First-principles data

GaP; DFT (r2SCAN); a 5.455 Å [measured: a = 5.451 Å (cubic, 300 K)]
monoclinic TlGaSe₂ in C2/c, #15; DFT (r2SCAN); formation energy -0.7 eV per atom
rock-salt CrN in Fm-3m; PBE+U; bulk modulus 240 GPa [measured: bulk modulus 257 GPa (powder, 300 K, synchrotron X-ray diffraction in a large-volume press)]
B2 CsCl; DFT (r2SCAN); a 4.140 Å [measured: a = 4.123 Å]
B2 PdAl; vdW-DF3-opt2; a 3.058 Å [measured: a = 3.05 Å (CsCl type)]
ThSi in Pnma; PET-OMATPES (a learned potential that was trained on r²SCAN), at its own relaxed structure and not DFT's; formation energy -0.7 eV per atom [measured: formation enthalpy -30.6 kcal/mol (298 K)]
wurtzite CdS in P6₃mc, #186; DFT (PBEsol); a 4.126 Å; c-axis length 6.704 Å [measured: a = 4.135, c = 6.749 Å (wurtzite, from (10-10) surface unit mesh, LEED intensity analysis)]
LaPd2As2 in I4/mmm; r²SCAN+D3; a 4.302 Å; c-axis length 10.380 Å
hexagonal FeGe in P6/mmm; rev-vdW-DF2; V/N 14 Å³ per atom [measured: FeGe (P213): volume 12.89 Å³/atom (diffraction)]
chalcopyrite AgGaTe₂; BLYP; formation energy -0.4 eV per atom [measured: formation enthalpy -140.2 kJ/mol]
monoclinic CdSiO₃; HSEsol; theoretical Eg^dir 4.46 eV [measured: band gap 5.1 eV (powder, 10 K, synchrotron UV-VUV luminescence excitation edge)]
cubic Laves phase MgCu₂; r²SCAN-L; a 6.990 Å [measured: a = 7.05 Å (cubic Laves, MgCu2 type)]
cubic Co₃O₄; vdW-DF-cx (remark: in its own antiferromagnetic order); total magnetic moment per atom 0.0 Bohr magnetons per atom
2H-MoSe2 in P63/mmc; RPBE (remark: it relaxed far from the starting structure); formation energy -0.6 eV per atom [measured: formation enthalpy -234.4 kJ/mol, or -0.8098 eV/atom (298 K, fluorine combustion calorimetry)]
NdFeO₃ perovskite; AM05 (remark: 4f levels left out); theoretical Eg^dir 0.43 eV [measured: optical gap 2.06 eV (orthorhombic)]
alpha-NiS in P63/mmc; LAK; V/N 15 Å³ per atom [measured: volume 13.71 Å³/atom (300 K, diffraction)]